Simulation summary

B₃As₂Sb (Imm2), -1.2% biaxial strain parallel to (010); PET-OMat-S (machine-learned potential); ΔE vs. the undeformed cell: 3.859 meV atom⁻¹; average in-plane stress (tensile positive): -3.458 GPa
barium titanate (P2₁/m); r²SCAN; formation energy: -3.4 eV/atom; vs measured: BaTiO3 (P4mm): formation enthalpy -1659.8 kJ/mol, or -3.4405 eV/atom (298 K)
NbMn4In (F-43m); PBEsol+DMFT; largest long-lived d-shell local moment in the paramagnetic state: 2.981 μ_B; largest instantaneous d-electron local moment: 3.332 μ_B
Ba₂Zn₂AsSbF₂ (P4mm), uniaxial [100] strain of -1.5%, laterally clamped; GAM (remark: without LO-TO splitting); highest phonon wavenumber at q = 0 (without LO–TO splitting): 243 cm⁻¹
lithium fluorosulfonate (C2/m), +1.5% biaxial strain in (001), no Poisson relaxation; r2SCAN+D3(BJ); ΔE vs. the undeformed cell: 0.999 meV atom⁻¹; average in-plane stress (tensile positive): 0.843 GPa
BaVAsO₆ (P312); MS1; computed smallest valence-to-conduction band gap at the same k-point: 1.864 eV
Nb10CoIr (C2/m); HSE12s; atomic volume: 17 A^3/atom
CaHOF (R3m), +0.8% biaxial strain parallel to (0001); r²SCAN (remark: without LO-TO splitting); highest phonon wavenumber at q = 0 (without LO–TO splitting): 3667 cm⁻¹
SrIn₂P₂ (R3̄m); r²SCAN; lowest optical phonon frequency at Γ (imaginary shown as negative): 63.08 cm⁻¹
Ca2RhCuGa (Imm2), at 0.5 GPa; PET-OMat-S (machine-learned potential) (remark: without LO-TO splitting); highest phonon wavenumber at q = 0 (without LO–TO splitting): 221 cm⁻¹
MgPb₂S₂Se (Immm); HSE06; computed smallest valence-to-conduction band gap at the same k-point: 1.867 eV
ordered Ge₀.₄Sn₀.₆ (R3m), +1.5% biaxial strain parallel to (0001); PET-OMAD-S (machine-learned potential); lowest optical phonon frequency at Γ (imaginary shown as negative): 28.41 cm⁻¹
Co₄HfNbSi₄ (Cmmm); r2SCAN+rVV10; formation energy: -0.6 eV/atom
NiCu₄ (I4/m), -2.4% biaxial strain parallel to (001); PBEsol; DOS within ~0.2 eV of EF: 0.420 states/eV per atom; ΔE vs. the undeformed cell: 7.721 meV atom⁻¹; average in-plane stress (tensile positive): -5.223 GPa
NbWCN (I4₁md); r²SCAN; atomic volume: 11 A^3/atom
BeZn₄SeTe₄ (Imm2); r²SCAN; εs: 10
HfMoTiN3 (P-3m1); LDA; DOS within ~0.4 eV of EF: 0.502 states/eV per atom
Al4PAs2Sb (P-42m); HSE06; computed E_gap: 1.2 eV
RuPb₂ (I4/mcm), under 3 GPa; PBEsol; DOS within ~0.2 eV of EF: 0.849 states/eV per atom
LaIrGe₂Si (I4mm); r²SCAN; DOS within ~0.2 eV of EF: 0.306 states/eV per atom; intraband plasma frequency ωp (isotropic average): 4.150 eV; ab-plane unscreened plasma frequency: 3.953 eV; unscreened plasma frequency along c: 4.517 eV; direction-averaged ρλ: 19.41 10⁻¹⁶ Ω m²; ρλ figure of merit for basal-plane transport: 22.04 10⁻¹⁶ Ω m²
ordered MgSe₀.₄Te₀.₆ (I4̄m2); LDA (remark: doubtful); orientationally averaged effective hole mass (harmonic average): 0.475 m0
Ga₆P₂AsSb₃ (P3m1), under uniaxial strain of +3.6% in the [0001] direction; PBEsol; atomic volume: 25 A^3/atom
BC8 silicon; r²SCAN; lowest optical phonon frequency at Γ (imaginary shown as negative): 175.0 cm⁻¹
ScRu₃C (Pm3̄m); HSE06; lowest optical phonon frequency at Γ (imaginary shown as negative): 167.1 cm⁻¹
KTaN₂ (I4̄2d); evGW0@r2SCAN; computed E_gap: 3.8 eV; vs measured: KTaN2 (Pbca): band gap 2.5 eV (powder, diffuse reflectance)
In₄N₂PBi (P3m1); HSE06; computed E_gap: 0.0 eV
RbLiZnS₂ (C2/c), +4.5% biaxial strain parallel to (100); PBEsol (remark: without LO-TO splitting); highest phonon wavenumber at q = 0 (without LO–TO splitting): 365 cm⁻¹
LaY2AlC (P4/mmm); PET-OMat-S (machine-learned potential) (remark: doubtful: the cell and its end members may not have kept one structure); excess enthalpy over a mechanical mixture of Pm3̄m Y₃AlC and Pm3̄m La₃AlC: 37.78 meV atom⁻¹
L21 TaCo₂Al, uniaxial [110] strain of -2.25%, laterally clamped; PBEsol; computed E_gap: 0.0 eV
LiO₂Cl (Cmcm), under 1 GPa; r2SCAN+D3(BJ); atomic volume: 13 A^3/atom; vs measured: LiO2Cl (P42/ncm) at ambient pressure: volume 14.35 Å³/atom (293 K, diffraction)
Ga3AlSb4 (Amm2); GW (G0W0 from HSE06); computed E_gap: 1.2 eV
Sr₂BiTaO₆ (Fm3̄m); PBEsol+U; me*: 0.56 m0